* Ni2PtCu2Al5 [No. 123], (110)-oriented surface, slab: large: RPBE adsorption energy of H by RPBE -0.23 eV, adsorption energy of CH3 by RPBE 0.91 eV, adsorption energy of H less that of CH3 by RPBE -1.14 eV
* Y3Pt4 [No. 148]: r²SCAN formation energy -1.30 eV/atom
* KBa3Ga5Se10Cl2 [P1]: r²SCAN+U ΔSCF, scaled to measurement estimated energy of Ce³⁺'s lowest 4f-5d absorption 3.06 eV
* TiNbAl5Si [P4/mmm]: r²SCAN mean energy of a set of vacancies 1.54 eV
* α-Eu2Mo3O12: r²SCAN volume 13.9 Å³/atom; vs observed: volume 13.86 Å³/atom (300 K, diffraction)
* NaZr6C2 [No. 164], (0001)-oriented surface: r²SCAN work function 3.12 eV
* HfZr2TaC2N2 [No. 65], hydrogen at an interstitial site (H_{i}): r²SCAN change of the cell's net moment with one H atom added 0.00 μB
* Ca9W2O9 [No. 129]: r²SCAN energy above competing phases 86 meV/atom, states at Fermi level 0.06 per eV per atom
* Tl2HfO3 [No. 63]: HSE computed least direct gap 3.33 eV
* K3In2AlTe6 [I4/mcm]: HSE computed least direct gap 2.12 eV, computed band gap with spin-orbit coupling 1.73 eV
* 1T-NiTe2: r²SCAN+rVV10 formation energy -0.24 eV/atom; vs observed: formation enthalpy -21 kcal/mol (298 K)
* BaThSbS [No. 129]: r²SCAN+rVV10 volume 32.1 Å³/atom
* Rb4MgW2O6F6 [No. 166]: r²SCAN bulk modulus 49 GPa
* MgNiSi2O6 [No. 14]: r²SCAN+U formation energy -2.76 eV/atom
* Zn2ZrON2 [No. 186]: HSE computed band gap 2.75 eV
* CsDyZnSe3 [No. 63]: r²SCAN volume 30.4 Å³/atom; vs observed: volume 29.59 Å³/atom (153 K, diffraction)
* Sr2PaN3 [No. 12]: the RPA on formation and cohesion (on r²SCAN's orbitals) formation energy by the RPA -1.43 eV per atom
* HfW4C5 [No. 194], (10-13)-oriented surface: r²SCAN surface energy 3.38 J/m2
* MnUO4 [No. 60]: r²SCAN net magnetic moment 0.83 μB/atom
* K2Sr3O4 [No. 166]: r²SCAN+rVV10 formation energy -2.37 eV/atom
* Rb2B3C22 [Cmmm]: r²SCAN net magnetic moment 0.00 μB/atom
* ScHfN2 [No. 141]: r²SCAN density 9.14 g/cm³, energy above competing phases -7 meV/atom, cohesive energy 7.11 eV/atom, states at Fermi level 0.22 per eV per atom
* K4(HNO3)3(NO3)4 [No. 1]: r²SCAN+rVV10 shear modulus 5 GPa, Young's modulus 13 GPa
* ReSb5O12(SO4)4 [No. 1]: r²SCAN+rVV10 volume 12.1 Å³/atom
* Ti4Fe3Hg2 [No. 139]: r²SCAN (remark: the magnetic order is undecided) largest atomic moment 1.81 μB, magnetisation 0.00 T, size of the spin polarisation at Fermi level 0.00 %
* CuHgAlSe3 [C2221]: r²SCAN+rVV10 density 6.17 g/cm³, energy above competing phases 19 meV/atom, cohesive energy 3.34 eV/atom
* CsPt3Ga4 [No. 123]: r²SCAN+rVV10 bulk modulus 37 GPa
* CdAl2SiN4 [No. 31]: HSE formation energy -1.04 eV/atom
* PdAg3 [No. 25]: r²SCAN density 10.74 g/cm³, energy above competing phases 22 meV/atom, cohesive energy 3.23 eV/atom, states at Fermi level 0.27 per eV per atom
* Nd2MgGeO6 [No. 14]: r²SCAN bulk modulus 164 GPa
* PbMg3Ti4O12 [No. 148]: G0W0 with spin-orbit coupling computed band gap 4.78 eV
* Mg2FeIr2 [No. 139]: r²SCAN formation energy -0.29 eV/atom